Simulation summary

With PBEsol+U+D3, we obtain for delafossite AlAuO₂ (space group R3̄m) a calculated minimum direct band gap of 1.879 eV.

Calculations on Zn₃CdS₂Te₂ (space group Cmm2) (under biaxial strain of -1% in the (010) plane) with r2SCAN yield a calculated minimum direct band gap of 1.123 eV.

Calculations on Bi₂Na₂S₃Se (space group Imm2) (uniaxial [010] strain of -1.2%) with HSE06@PBE yield a calculated minimum direct band gap of 1.220 eV.

With HSE06@PBE, we obtain for Sn₂GeSiO₈ (space group Pm) (+1.5% biaxial strain in (001), no Poisson relaxation) a calculated minimum direct band gap of 2.955 eV.

Calculations on Cs2RbBiF6 (space group Fm-3m) (-0.8% biaxial strain in the (001) plane) with PBE yield a calculated minimum direct band gap of 4.855 eV.

Experiment gives In0.5Al0.5P (zincblende random alloy, F-43m) a smallest direct gap of 2.6 eV (film, low-temperature optical absorption). Calculations on ordered In₀.₅Al₀.₅P (space group P3m1) (under biaxial strain of +1% in the (112̄0) plane) with GW (G₀W₀@PBE) yield a calculated minimum direct band gap of 2.182 eV.

Calculations on ordered SnS₁.₅Se₀.₅ (space group P3m1) (external pressure of 1 GPa) with LDA yield a calculated minimum direct band gap of 0.823 eV.

With HSE06@PBE, we obtain for corundum-type Mg4Ta2O9 (space group P-3c1) a calculated minimum direct band gap of 6.166 eV.

Experiment gives unstrained SiC (cubic, F-43m) a smallest direct gap of 6.0 eV (300 K). With GFN1-xTB (tight binding), we obtain for silicon carbide (SiC) (space group P6̄m2) (uniaxial ε_[11̄00] = +2%, ε⊥ = 0) a calculated minimum direct band gap of 2.199 eV.

Calculations on GaIn₂PAs₂ (space group Imm2) with PBE (remark: doubtful: the gap is so narrow that the bands may be crossed or inverted) yield a calculated minimum direct band gap of 0.075 eV.

Calculations on SnTiBa₂O₆ (space group Fm3̄m) (+2.4% biaxial strain in (001), no Poisson relaxation) with r2SCANh yield a calculated minimum direct band gap of 3.862 eV.

With LDA, we obtain for Sn2GeSi3N8 (space group Pm) (+2.4% biaxial strain in the (001) plane) a calculated minimum direct band gap of 2.121 eV.